* Cs$_{2}$NaZnF$_{6}$ [Fm-3m], -1% biaxial strain in the (111) plane: HSE06 calculated VBM–CBM gap 0.00 eV
* GaP [R-3m]: GW (G0W0@PBE) calculated VBM–CBM gap 1.28 eV [observed: GaP (F-43m): band gap = 2.26 eV (300 K)]
* MnCoCl3I [P1, no. 1]: LDA (remark: not the ground state) calculated VBM–CBM gap 0.46 eV
* A15 Nb: AM05 calculated VBM–CBM gap 0.00 eV [observed: Nb (Im-3m): band gap = 0 eV (a metal, no gap)]
* MgCd2Ni2O5 [Cm]: HISS (remark: doubtful) calculated VBM–CBM gap 2.50 eV
* In$_{4}$Ga$_{2}$Te$_{3}$Se$_{3}$ [P3m1]: N12-SX calculated VBM–CBM gap 1.05 eV
* PrNiSi [I41md]: HISS calculated VBM–CBM gap 0.00 eV
* HfNi$_{2}$Si$_{2}$ [I4/mmm], +1.5% uniaxial strain along [100], other dimensions held: HSE06 calculated VBM–CBM gap 0.00 eV